Calculated properties

Crystal; Symmetry; Case; experimental value; Functional; Remark; Result
CoLaC2; Cc, no. 9; -; -; DFT-r2SCAN; -; "lattice parameter a 5.464 Å; cell length b 5.466 Å; cell length c 7.400 Å"
Pt5RhAg3; Fmm2, no. 42; -; -; PET-OMAD-S (machine-learned potential); -; "speed of sound (shear waves, polycrystal) 1.914 km s⁻¹; Debye temperature derived from elastic moduli 258.5 K"
Al3InP3Sb; R3m, no. 160; -; -; DFT-r2SCAN; -; "lattice parameter a 4.067 Å; cell length c 40.00 Å"
IrNb(100) surface; Pmma, no. 51; d_slab = 6.8 Å; bulk IrNb (phase not stated): band gap 0 eV (a metal, no gap); DFT-HSE06; -; computed band gap 0.00 eV
Sn2InPd2Au(11-20) surface; P-3m1, no. 164; d_slab = 4.6 Å; -; DFT-r2SCAN; -; γ_surf 0.69 J m⁻²
Sn2ZrHf2Se10; P-1, no. 2; Sb incorporated on the Se sublattice (Sb_Se) (next to 1 Hf and 2 Sn), 1 out of 20; -; r²SCAN+D3(BJ); -; "lattice parameter a 3.767 Å; cell length b 7.215 Å; cell length c 15.28 Å; mean dopant–neighbour distance over the 3 closest atoms 2.875 Å; ΔV_atom/V_atom 2.224 %"
SnAuScS2Se; Cmcm, no. 63; -; -; r²SCAN+D3(BJ)-ATM; -; "computed maximum gap around the Fermi energy 0.424 eV; computed E_gap (HOMO-LUMO) 0.424 eV"
Ni3Cs2S4(110) surface; Fmmm, no. 69; d_slab = 7.6 Å; -; HISS; -; conduction band minimum below the vacuum level 2.97 eV
Ga2Mg; -; (0001) slab, thickness: approx. 10 Å; -; DFT-HSE06; -; vacuum work function 4.47 eV
Al7Co2Fe2; C2/m, no. 12; -; -; HSEsol; -; "density of states within about 0.4 eV of the Fermi energy 0.162 states/eV per atom; spin polarization near E_F 11.17 %; largest local magnetic moment (spin contribution) 2.355 Bohr magnetons"
PtTe; R-3m, no. 166; Se incorporated on the Pt sublattice (Se_Pt), 1 out of 14; -; r²SCAN+rVV10; -; "lattice parameter a 3.992 Å; cell length c 19.94 Å; mean dopant–neighbour distance over the 6 closest atoms 2.832 Å; ΔV_atom/V_atom -0.024 %"
Mo4Ta5; P-3m1, no. 164; W incorporated on the Mo sublattice (W_Mo) (next to 8 Ta), 1 out of 16; -; HISS; -; density of states within about 0.4 eV of the Fermi energy 0.641 states/eV per atom
NbNaO3; Pm-3m, no. 221; -; volume 12.24 Å³/atom (diffraction); DFT-PBEsol; -; V/N 12.3 Å³/atom
Al11Cu; C2/m, no. 12; -; -; DFT-r2SCAN; -; "lattice parameter a 14.40 Å; cell length b 2.797 Å; cell length c 9.254 Å; crystallographic density D_x 3.212 g cm⁻³; avg. NN distance r_NN 2.741 Å; interaxial angle β in the conventional cell 91.30 degrees"
Mn2GeI6; P-31m; neutral Mn-on-I antisite, 27-atom cell; -; rVV10; not the ground state; "total magnetic moment per cell 32 Bohr magnetons; largest local magnetic moment (spin contribution) 4.495 Bohr magnetons"
Os2PuSi2(100) surface; I4/mmm, no. 139; d_slab = 4.1 Å; -; DFT (LDA); -; vacuum work function 4.63 eV
AuAg3S2; C2/c, no. 15; neutral interstitial O (O_i), 24-atom host supercell; -; PBEsol0; -; "computed maximum gap around the Fermi energy 2.303 eV; computed E_gap (HOMO-LUMO) 2.303 eV"
InKO2; R-3m, no. 166; neutral K vacancy (V_K), 28-atom host supercell; -; optB86b-vdW; -; "total magnetic moment per cell 1 Bohr magnetons; largest local magnetic moment (spin contribution) 0.081 Bohr magnetons"
Au2Cu; Pnma; -; -; WC; -; V/N 15.5 Å³/atom
NiPtFeMn; Imm2, no. 44; neutral Ni-on-Mn antisite defect (Ni_Mn), 32-atom supercell, elemental reference states; -; DFT-PBEsol; -; formation enthalpy 0.20 eV
Nb2HfP(010) surface; Cmcm, no. 63; d_slab = 9.8 Å; -; TM; -; density of states within about 0.2 eV of the Fermi energy 0.852 states/eV per atom
CrTi3Cu2S8; R-3m, no. 166; neutral Cr-on-Ti antisite defect (Cr_Ti), 28-atom supercell, elemental reference states; -; DFT-r2SCAN; not the ground state; formation enthalpy 1.44 eV
Sn3Au2(11-20) surface; R-3c, no. 167; d_slab = 10.9 Å; -; AM05; -; vacuum work function 4.06 eV
Ga4AgAu3Y2; P-4m2, no. 115; neutral Au-on-Ga antisite defect (Au_Ga) (site 3 of 3), 30-atom supercell, elemental reference states; -; r²SCAN+SOC; doubtful: it includes the strain energy of another functional's geometry; formation enthalpy 0.71 eV